Calculated properties

PET-MAD-S 1.6 (machine-learned potential) gives tetragonal TaHfC₂ (P4/mmm) (remark: without LO-TO splitting) a maximum zone-center phonon frequency (no LO-TO splitting) of 609 cm-1.
GGA-PBEsol predicts that AlB2P2As (I-4m2) (+0.5% uniaxial strain along [001]) (remark: without LO-TO splitting) has a maximum zone-center phonon frequency (no LO-TO splitting) of 693 cm-1.
GGA-PBEsol predicts that tetragonal YScIn₂N₄ (P4mm) (remark: without LO-TO splitting) has a maximum zone-center phonon frequency (no LO-TO splitting) of 605 cm-1.
PET-OMat-S (machine-learned potential) predicts that Hf2Li (I4/mmm) (remark: without LO-TO splitting) has a maximum zone-center phonon frequency (no LO-TO splitting) of 359 cm-1.
GGA-PBE predicts that CaC2-type yttrium dicarbide (remark: without LO-TO splitting) has a maximum zone-center phonon frequency (no LO-TO splitting) of 1638 cm-1.
GGA-PBEsol gives beta-Y2Si2O7 (C2/m) (remark: without LO-TO splitting) a maximum zone-center phonon frequency (no LO-TO splitting) of 1067 cm-1.
SevenNet-l3i5 (machine-learned potential) predicts that orthorhombic W₂IrAg (Pmm2) (remark: without LO-TO splitting) has a maximum zone-center phonon frequency (no LO-TO splitting) of 227 cm-1.
As measured, SrS (Fm-3m) at ambient pressure has a zone-centre TO phonon of 185 cm⁻¹. GGA-PBEsol predicts that rock-salt SrS (Fm-3m) (at 4 GPa) (remark: without LO-TO splitting) has a maximum zone-center phonon frequency (no LO-TO splitting) of 212 cm-1.
GGA-PBEsol predicts that rock-salt calcium telluride (Fm-3m) (external pressure of 2 GPa) (remark: without LO-TO splitting) has a maximum zone-center phonon frequency (no LO-TO splitting) of 178 cm-1.
GGA-PBEsol gives orthorhombic VAlB (Cmcm) (remark: without LO-TO splitting) a maximum zone-center phonon frequency (no LO-TO splitting) of 862 cm-1.
In experiments on ZnS (F-43m), the highest zone-centre phonon is 277 cm⁻¹ (Raman scattering at room temperature). LDA gives zinc-blende ZnS (remark: without LO-TO splitting) a maximum zone-center phonon frequency (no LO-TO splitting) of 295 cm-1.
GGA-PBEsol gives tetragonal TiTaRu₂ (P4/mmm) (remark: without LO-TO splitting) a maximum zone-center phonon frequency (no LO-TO splitting) of 278 cm-1.
PET-OMat-S (machine-learned potential) gives tetragonal TiCuAl (I4mm) (remark: without LO-TO splitting) a maximum zone-center phonon frequency (no LO-TO splitting) of 296 cm-1.
LDA gives cubic NaZn₂ (Fd-3m) (remark: without LO-TO splitting) a maximum zone-center phonon frequency (no LO-TO splitting) of 213 cm-1.
As measured, unstrained AlAs (zinc blende, F-43m) has a highest zone-centre phonon of 363 cm⁻¹ (Raman). CHGNet 0.3.0 (machine-learned potential) predicts that zinc-blende aluminum arsenide (F-43m) ((110)-plane biaxial strain: +0.75%) (remark: without LO-TO splitting) has a maximum zone-center phonon frequency (no LO-TO splitting) of 219 cm-1.
GGA-PBEsol gives A15 trimolybdenum silicide (Pm-3n) (remark: without LO-TO splitting) a maximum zone-center phonon frequency (no LO-TO splitting) of 340 cm-1.
GGA-PBEsol gives YHg (Pm-3m) (remark: without LO-TO splitting) a maximum zone-center phonon frequency (no LO-TO splitting) of 102 cm-1.